Benchmark for LaTe2 (P4/nmm)

### Density
| source | value | notes |
|---|---|---|
| r²SCAN | 6.74 g/cm³ | calculated |
| r²SCAN+D3(BJ) | 6.875 g/cm³ | calculated |
| r²SCAN+rVV10 | 6.86 g/cm³ | calculated |
| GGA-PBE | 6.76 g/cm³ | calculated |
| lab | 6.82 g/cm³ | Fe2As structure |

### Volume
| source | value | notes |
|---|---|---|
| r²SCAN+D3(BJ) | 31.73 Å³/atom | calculated |
| r²SCAN | 32.34 Å³/atom | calculated |
| r²SCAN+rVV10 | 31.82 Å³/atom | calculated |
| GGA-PBE | 32.26 Å³/atom | calculated |
| PBE+D3(BJ) | 30.86 Å³/atom | calculated |
| lab | 31.74 Å³/atom | diffraction |

### Lattice constant a
| source | value | notes |
|---|---|---|
| r²SCAN+D3(BJ) | 4.546 Å | calculated |
| lab | 4.53 Å | Fe2As structure |
| lab | 4.507 Å | Cu2Sb type |

### Lattice constant c
| source | value | notes |
|---|---|---|
| r²SCAN+D3(BJ) | 9.211 Å | calculated |
| lab | 9.12 Å | Fe2As structure |
| lab | 9.128 Å | Cu2Sb type |
| lab | 9.176 Å | diffraction |